[r2SCAN+U] CrNbF6 (I4/mmm): maximum local magnetic moment = 3.11 Bohr magnetons, saturation magnetic polarisation Js = 0.00 T, energy change from FM to the most stable non-FM ordering = -25 meV per magnetic atom
[r²SCAN] Cs2AgHgF6 (I4/mmm): maximum local magnetic moment = 0.52 Bohr magnetons, saturation magnetic polarisation Js = 0.00 T, energy change from FM to the most stable non-FM ordering = -4 meV per magnetic atom
[r2SCAN+U] lithium chromium titanate (LiCrTiO4) (P-4m2): maximum local magnetic moment = 2.38 Bohr magnetons, saturation magnetic polarisation Js = 0.00 T, energy change from FM to the most stable non-FM ordering = -27 meV per magnetic atom
[r²SCAN] LiMnTiO4 (Imma): maximum local magnetic moment = 3.24 Bohr magnetons, saturation magnetic polarisation Js = 0.00 T, energy change from FM to the most stable non-FM ordering = -72 meV per magnetic atom
[r²SCAN] NaSr2RhO6 (P21): maximum local magnetic moment = 1.18 Bohr magnetons, saturation magnetic polarisation Js = 0.00 T, energy change from FM to the most stable non-FM ordering = -23.4 meV per magnetic atom
[GGA-PBE] KCr5S8 (C2/m): maximum local magnetic moment = 2.54 Bohr magnetons, saturation magnetic polarisation Js = 0.14 T, energy change from FM to the most stable non-FM ordering = -51 meV per magnetic atom
[r²SCAN] gadolinium hydroxide (Gd(OH)3) (P63/m): maximum local magnetic moment = 6.91 Bohr magnetons, saturation magnetic polarisation Js = 0.00 T, energy change from FM to the most stable non-FM ordering = -1 meV per magnetic atom; vs lab value: saturation moment per atom 0.9986 μB (powder, in a saturating field, 2 K, SQUID magnetisation)
[r²SCAN] CoFeO2 (Aem2): maximum local magnetic moment = 3.07 Bohr magnetons, saturation magnetic polarisation Js = 0.00 T, magnitude of the spin polarization at the Fermi level = 0.0 %
[r²SCAN] Ca3AgOsO6 (R-3c): maximum local magnetic moment = 1.34 Bohr magnetons, saturation magnetic polarisation Js = 0.00 T, energy change from FM to the most stable non-FM ordering = -32 meV per magnetic atom
[r2SCAN+U] FeThI5Cl (P1): maximum local magnetic moment = 3.63 Bohr magnetons, saturation magnetic polarisation Js = 0.00 T, energy change from FM to the most stable non-FM ordering = -1 meV per magnetic atom
[r²SCAN] Ca7As3 (P63mc): maximum local magnetic moment = 0.12 Bohr magnetons
[r2SCAN+U] Li2CrTiO4 (Imma): maximum local magnetic moment = 2.40 Bohr magnetons, saturation magnetic polarisation Js = 0.32 T, energy change from FM to the most stable non-FM ordering = -53 meV per magnetic atom
[r2SCAN+rVV10] Ba2Sb (Pnma): maximum local magnetic moment = 0.18 Bohr magnetons, saturation magnetic polarisation Js = 0.09 T, magnitude of the spin polarization at the Fermi level = 44 %, energy change from FM to the most stable non-FM ordering = 81 meV per magnetic atom
[r2SCAN+U] Li4NiSbO6 (C2): maximum local magnetic moment = 0.99 Bohr magnetons, saturation magnetic polarisation Js = 0.00 T, energy change from FM to the most stable non-FM ordering = -1 meV per magnetic atom
[r2SCAN+rVV10] Cu2MnTe2 (P-4m2): maximum local magnetic moment = 4.18 Bohr magnetons, saturation magnetic polarisation Js = 0.00 T, energy change from FM to the most stable non-FM ordering = -118 meV per magnetic atom
[r2SCAN+U] Y2MnMoO6 (P21/c): maximum local magnetic moment = 4.18 Bohr magnetons, saturation magnetic polarisation Js = 0.29 T, energy change from FM to the most stable non-FM ordering = -20.3 meV per magnetic atom
[r²SCAN] LiMn2Ge (P4/mmm): maximum local magnetic moment = 3.87 Bohr magnetons, saturation magnetic polarisation Js = 0.00 T, magnitude of the spin polarization at the Fermi level = 0.0 %, energy change from FM to the most stable non-FM ordering = -129.2 meV per magnetic atom
[r²SCAN] VMnFe3Al3 (P4/nmm) (remark: the magnetic order is undecided): maximum local magnetic moment = 2.76 Bohr magnetons, saturation magnetic polarisation Js = 0.32 T, magnitude of the spin polarization at the Fermi level = 35 %, energy change from FM to the most stable non-FM ordering = 1 meV per magnetic atom
[r²SCAN] RbEuV2O7 (R3): maximum local magnetic moment = 5.92 Bohr magnetons, saturation magnetic polarisation Js = 0.34 T, energy change from FM to the most stable non-FM ordering = 3 meV per magnetic atom
[r2SCAN+U] NaFeF6 (R-3) (remark: the magnetic order is undecided): maximum local magnetic moment = 2.50 Bohr magnetons, saturation magnetic polarisation Js = 0.33 T, energy change from FM to the most stable non-FM ordering = 0.0 meV per magnetic atom
[r²SCAN] CaOs2O6 (P-31m): maximum local magnetic moment = 1.43 Bohr magnetons, saturation magnetic polarisation Js = 0.60 T
[r²SCAN] potassium ruthenate (K2RuO4) (P-3m1): maximum local magnetic moment = 0.79 Bohr magnetons, saturation magnetic polarisation Js = 0.00 T, energy change from FM to the most stable non-FM ordering = -2 meV per magnetic atom
[r²SCAN] ThCo2Ni3 (Cmmm): maximum local magnetic moment = 1.68 Bohr magnetons, saturation magnetic polarisation Js = 0.48 T, magnitude of the spin polarization at the Fermi level = 59 %, energy change from FM to the most stable non-FM ordering = 19.3 meV per magnetic atom
[r²SCAN] CsCo4GaSe6 (F222): maximum local magnetic moment = 2.23 Bohr magnetons, saturation magnetic polarisation Js = 0.00 T, energy change from FM to the most stable non-FM ordering = -127 meV per magnetic atom